{"formula": "La3Au3SbP2H3", "sg": "R3", "case": "on the lattice of La3Au3SbAs2H3", "xc": "revTPSS", "theoretical lowest direct band-gap energy E_dir [eV]": 0.522}
{"formula": "CdMg4O5", "sg": "No. 119", "xc": "HSE", "theoretical lowest direct band-gap energy E_dir [eV]": 3.343}
{"formula": "AlGaSnI6", "sg": "No. 146", "case": "uniaxial strain ε = +1% along [1-100]", "xc": "r2SCAN50", "theoretical lowest direct band-gap energy E_dir [eV]": 5.042}
{"formula": "InSb2O4Br", "sg": "No. 123", "xc": "r2SCAN+D4", "theoretical lowest direct band-gap energy E_dir [eV]": 2.033}
{"formula": "Hf4ZrS5Se5", "sg": "P3m1", "xc": "HISS", "theoretical lowest direct band-gap energy E_dir [eV]": 2.050}
{"formula": "AuSiAs", "sg": "No. 160", "xc": "LDA", "theoretical lowest direct band-gap energy E_dir [eV]": 1.209}
{"formula": "gallium monoselenide", "sg": "No. 12", "case": "cell parameters taken from GaTe", "xc": "HSE06+D3(BJ)", "theoretical lowest direct band-gap energy E_dir [eV]": 1.331, "expt.": "unstrained GaSe (ε, P-6m2): smallest direct gap 2.03 eV (single crystal, optical absorption)"}
{"formula": "BeAuVO4", "sg": "No. 82", "case": "cell parameters taken from BeAgVO4", "xc": "HISS+SOC", "theoretical lowest direct band-gap energy E_dir [eV]": 2.682}
{"formula": "CaSnO3", "sg": "Cmcm", "case": "-2% uniaxial strain along [100]", "xc": "QSGW", "theoretical lowest direct band-gap energy E_dir [eV]": 5.906}
{"formula": "Zr3S2Se4", "sg": "No. 146", "case": "uniaxial ε_[0001] = +2%, ε_⊥ = 0", "xc": "DD-RSH-CAM", "theoretical lowest direct band-gap energy E_dir [eV]": 1.933}
{"formula": "BaCa2Br6", "sg": "No. 162", "case": "uniaxial strain ε = +1.2% along [0001]", "xc": "LDA", "theoretical lowest direct band-gap energy E_dir [eV]": 4.364}
{"formula": "BaZrN2", "sg": "No. 122", "xc": "RS-DDH", "theoretical lowest direct band-gap energy E_dir [eV]": 3.299, "expt.": "BaZrN2 (P4/nmm): smallest direct gap 1.99 eV (298 K, diffuse reflectance)"}
{"formula": "MgZn2O3", "sg": "No. 139", "xc": "HSE", "theoretical lowest direct band-gap energy E_dir [eV]": 4.423, "expt.": "MgZn2O3 (alloy, P63mc): band gap 3.99 eV (film, optical transmission)"}
{"formula": "silver zinc iodide", "sg": "No. 82", "xc": "HISS+SOC", "theoretical lowest direct band-gap energy E_dir [eV]": 3.257, "harmonic mean of the directional hole effective masses [m_0]": 0.502, "Hill shear modulus [GPa]": 6.61, "E_VRH [GPa]": 17.03, "c11 [GPa]": 20.73, "c12 [GPa]": 13.30}
{"formula": "zinc indium selenide", "sg": "No. 160", "xc": "HSE06+D3(BJ)", "theoretical lowest direct band-gap energy E_dir [eV]": 0.770, "expt.": "ZnIn2Se4 (phase not stated): smallest direct gap 2.0 eV"}
{"formula": "Ga3AlN4", "sg": "I-42m", "case": "-1.2% biaxial strain in the (001) plane", "xc": "HSE", "theoretical lowest direct band-gap energy E_dir [eV]": 3.676, "expt.": "Ga3AlN4 (alloy, P63mc): band gap 3.95 eV (film, 106 nm, 300 K, spectroscopic ellipsometry)"}
{"formula": "Mg3CdSe4", "sg": "No. 65", "case": "cell parameters taken from Mg3ZnSe4", "xc": "vdW-DF3-opt2", "theoretical lowest direct band-gap energy E_dir [eV]": 0.781}
{"formula": "Sr2ZnPbTe4", "sg": "No. 10", "xc": "HSE", "theoretical lowest direct band-gap energy E_dir [eV]": 1.425}
{"formula": "SnSi3", "sg": "No. 44", "case": "uniaxial ε_[001] = +1.6%, ε_⊥ = 0", "xc": "HSE", "theoretical lowest direct band-gap energy E_dir [eV]": 0.666, "strain energy per atom [meV/atom]": 2.847, "axial stress under uniaxial loading (tensile positive) [GPa]": 2.427}
{"formula": "BaSr3O4", "sg": "Pm-3m", "case": "-1% biaxial strain in the (001) plane", "xc": "r²SCAN", "theoretical lowest direct band-gap energy E_dir [eV]": 2.827}
{"formula": "AlGaSb2O8", "sg": "P2", "case": "+1% biaxial strain in the (001) plane", "xc": "r2SCAN-L", "theoretical lowest direct band-gap energy E_dir [eV]": 2.114}
{"formula": "SrGeV2O8", "sg": "C2/m", "xc": "GGA-PBEsol", "theoretical lowest direct band-gap energy E_dir [eV]": 3.364}
{"formula": "InGaO3", "sg": "No. 161", "case": "(0001)-plane biaxial strain: -0.75%", "xc": "LDA", "theoretical lowest direct band-gap energy E_dir [eV]": 1.778, "expt.": "unstrained InGaO3 (β-Ga2O3 type, C2/m): band gap 3.3 eV (approximate)"}
{"formula": "zirconium triselenide", "sg": "No. 11", "case": "uniaxial strain ε = +1% along [010]", "xc": "HSE06+D3(BJ)", "theoretical lowest direct band-gap energy E_dir [eV]": 1.168, "strain energy per atom [meV/atom]": 0.910, "axial stress under uniaxial loading (tensile positive) [GPa]": 1.297}
{"formula": "Hg2Zn3S3Se2", "sg": "No. 160", "xc": "r²SCAN", "theoretical lowest direct band-gap energy E_dir [eV]": 0.440}
{"formula": "PbCd2SeTe2", "sg": "Cm", "xc": "HISS", "theoretical lowest direct band-gap energy E_dir [eV]": 2.386}
{"formula": "Ag2CaSnCl6", "sg": "No. 146", "xc": "HSE", "theoretical lowest direct band-gap energy E_dir [eV]": 4.538, "Hill shear modulus [GPa]": 6.95, "E_VRH [GPa]": 19.26, "c11 [GPa]": 38.56, "c12 [GPa]": 23.95, "c13 [GPa]": 23.67}
{"formula": "GaAlN2", "sg": "No. 160", "case": "(0001)-plane biaxial strain: +2%", "xc": "HSE", "theoretical lowest direct band-gap energy E_dir [eV]": 3.799}
{"formula": "Al2PBi", "sg": "No. 122", "xc": "HLE17", "theoretical lowest direct band-gap energy E_dir [eV]": 1.345}
{"formula": "Pt2P3N", "sg": "P21", "case": "-4.5% uniaxial strain along [010]", "xc": "HSE", "theoretical lowest direct band-gap energy E_dir [eV]": 1.278}
{"formula": "Be3HgTe4", "sg": "No. 215", "xc": "B3PW91", "theoretical lowest direct band-gap energy E_dir [eV]": 2.147}
{"formula": "InAlS3", "sg": "No. 160", "case": "+2.25% (0001) biaxial strain, out-of-plane dimension fixed", "xc": "M08-SO", "theoretical lowest direct band-gap energy E_dir [eV]": 4.901}